Simulation summary

## iron sesquioxide [C2/c]
r2SCAN+U results
net spin moment: 0.0 Bohr magnetons per atom
measured: Fe2O3 (maghemite (γ)): saturation moment per atom = 0.476 μB (0 K)

## L12 Ni3V
r2SCAN results
mass density: 8.57 g/cm3
energy relative to competing phases: 66 meV atom⁻¹
E_coh per atom: 4.82 eV per atom
density of states at the Fermi level: 1.06 per eV per atom

## Zn3Si2P4Te [C2]
HSE06, on the structure from r2SCANh results
electronic contribution to the relative permittivity at the HSE06 level: 8.99

## Zn2AsI [I-42d]
Boltzmann equation in r2SCAN+rVV10 results
off-diagonal share of the phonon thermal conductivity at room temperature (r2SCAN including dispersion interactions): 13 %
ratio of largest to smallest principal lattice thermal conductivity at room temperature from the phonon Boltzmann equation at the r²SCAN level: 1.19
lowest directional κ_L at room temperature (r2SCAN, phonon BTE): 1.17 W/mK
mean fractional phonon linewidth ⟨Γ/ω⟩ at room temperature from vdW-corrected r²SCAN: 4.5 %
directionally averaged lattice thermal conductivity κ_L at room temperature from the r2SCAN phonon BTE: 1.24 W/mK

## C40 chromium disilicide
r2SCAN results
ε_∞ (r2SCAN): 26.78
measured: electronic permittivity = 30

## delafossite CuYO2 [R-3m], temperature: 300
Boltzmann equation in r2SCAN results
r2SCAN Boltzmann-equation mean phonon linewidth relative to frequency at room temperature: 1.78 %
proportion of κ_L due to wave-like phonon tunnelling at room temperature (Boltzmann equation, r2SCAN): 0.51 %

## UAgS3 [R3c]
HSE06 results
calculated lowest direct bandgap: 1.23 eV
calculated E_g (with SOC): 1.04 eV

## V2Ti2Hf2O13 [Cmm2], gap: G0W0
G0W0 from r2SCAN results
calculated smallest direct gap from G₀W₀, neglecting the electron–hole interaction: 3.23 eV

## Y4RhH12 [Im-3m]
r2SCAN results
mean atomic volume: 10 A^3/atom

## silicon dioxide [I-43m]
r2SCAN results
mass density: 1.77 g/cm3
energy relative to competing phases: 16 meV atom⁻¹
E_coh per atom: 6.46 eV per atom
measured: SiO2 (phase not stated): cohesive energy = 6.43 eV per atom (heats of formation); SiO2 (tridymite, orthorhombic): density = 2.27 g/cm³

## HgMg4Te5 [P6_3mc]
r2SCAN+rVV10 results
mass density: 4.61 g/cm3
E_coh per atom: 2.90 eV per atom

## AlCoSi6 [R-3], (3-2-12) face, NSP calculation
r2SCAN results
E_vac − E_F: 4.5 eV

## NbCaN2 [R-3m], compare: mixture
LDA results
LDA equilibrium volume: 11.56 A^3/atom
formation energy in the local density approximation: -1.567 eV per atom

## TaMgN2 [P6_3/mmc]
r2SCAN results
signed spin polarisation of the current (majority +, minority −): 4 %
minimum directional plasma frequency: 2.27 eV
maximum plasma frequency over all directions: 2.83 eV
ρλ figure of merit: 27.5 10⁻¹⁶ Ω m²
ρ × λ (best axis): 26.9 10⁻¹⁶ Ω m²
resistivity scaling figure of merit ρ_0 × λ (worst axis): 27.8 10⁻¹⁶ Ω m²

## boron nitride [Pm-3n]
r2SCAN results
mean atomic volume: 15 A^3/atom
measured: BN (F-43m): volume = 5.91 Å³/atom (diffraction)

## PrNa3N [P4/nmm]
r2SCAN results
mean atomic volume: 29 A^3/atom